With r2SCAN+U, we obtain for CaCr₂O₄ (space group Pmma) a maximum local magnetic moment of 2.42 Bohr magnetons, a μ0M of 0.00 T and a ferromagnetic stabilization energy relative to the lowest competing magnetic order of -45 meV per magnetic atom. As measured, CaCr2O4 (Pnma) has an ordered moment of 2.88 μB (for Cr, 1.5 K, neutron powder diffraction).

With r2SCAN+rVV10, we obtain for As₄CrMg₅ (space group P3̄m1) a maximum local magnetic moment of 3.47 Bohr magnetons, a spin polarization ratio at the Fermi energy (absolute value) of 26 % and a ferromagnetic stabilization energy relative to the lowest competing magnetic order of -152 meV per magnetic atom.

With r2SCAN+U, we obtain for La2NiInO6 (space group P21/m) a maximum local magnetic moment of 0.98 Bohr magnetons, a μ0M of 0.00 T and a ferromagnetic stabilization energy relative to the lowest competing magnetic order of -11 meV per magnetic atom.

Calculations on LuScCl4 (space group P-3m1) with r2SCAN+rVV10 (remark: the magnetic order is undecided) yield a maximum local magnetic moment of 0.52 Bohr magnetons, a μ0M of 0.00 T and a ferromagnetic stabilization energy relative to the lowest competing magnetic order of -2 meV per magnetic atom.

With r2SCAN+U, we obtain for AlBO₄V (space group Pnma) a maximum local magnetic moment of 2.13 Bohr magnetons, a μ0M of 0.00 T and a ferromagnetic stabilization energy relative to the lowest competing magnetic order of -123 meV per magnetic atom.

Calculations on F₁₈Fe₄Mn₃ (space group I4̄3m) with r2SCAN+U+rVV10 yield a maximum local magnetic moment of 4.29 Bohr magnetons, a μ0M of 0.21 T and a ferromagnetic stabilization energy relative to the lowest competing magnetic order of -60 meV per magnetic atom.

Calculations on CaFIrO₃ (space group Pca2₁) with r2SCAN meta-GGA yield a maximum local magnetic moment of 0.57 Bohr magnetons and a μ0M of 0.00 T.

Calculations on Co₂CuInMnSi (space group P3m1) with r2SCAN meta-GGA (remark: the magnetic order is undecided) yield a maximum local magnetic moment of 3.40 Bohr magnetons, a μ0M of 0.73 T, a spin polarization ratio at the Fermi energy (absolute value) of 52 % and a ferromagnetic stabilization energy relative to the lowest competing magnetic order of 0.0 meV per magnetic atom.